Simulation summary

Within HSE06, Pb2TeBr2 [C2/m] is found to have a calculated bandgap energy of 2.24 eV.
Within v2-sregTM, rhombohedral Zn3GaHf2 [R-3m] is found to have a calculated bandgap energy of 0.00 eV.
tetragonal Zn2CdMg2S5 [I-4m2] (biaxial ε∥ = -1.5%, (001) plane) was studied in r2SCAN+D4, where its calculated bandgap energy equals 2.81 eV.
Within HSE06, ZnSiSb2 [I-42d] is found to have a calculated bandgap energy of 1.17 eV.
Within M05, Ca2ThTe4 [Cmmm] is found to have a calculated bandgap energy of 2.90 eV.
Within r2SCAN+D3(BJ)-ATM, rhombohedral Sb4S3SeTe2 [R3m] (shear strain of +5.4% between the [11-20] and [1-100] directions) (remark: doubtful: the gap is so narrow that the bands may be crossed or inverted) is found to have a calculated bandgap energy of 0.13 eV.
hexagonal Ni2Y2Te [P-6m2] (+2% (0001) biaxial strain, out-of-plane dimension fixed) was studied in v2-sregTM, where its calculated bandgap energy equals 0.00 eV.
Within HSE06, orthorhombic Au2Na4PAs [Amm2] is found to have a calculated bandgap energy of 0.78 eV.
orthorhombic FeTi3 [Immm] was studied in HSEsol, where its calculated bandgap energy equals 0.00 eV.
In the lab, Ta2O5 (phase not stated) shows a band gap of 3.9 eV. Within HSE06, Ta2O5 [Cmmm] is found to have a calculated bandgap energy of 3.68 eV.
As measured, unstrained RuAl (Pm-3m) has a band gap of 0 eV (metallic, no gap). Within r2SCAN, CsCl-type ruthenium aluminide (biaxial ε∥ = -0.5%, (110) plane) is found to have a calculated bandgap energy of 0.00 eV.
Within BLYP+D3(BJ), monoclinic Cd4K2Cs2AsP3 [Cm] (at 0.5 gigapascals) is found to have a calculated bandgap energy of 0.21 eV.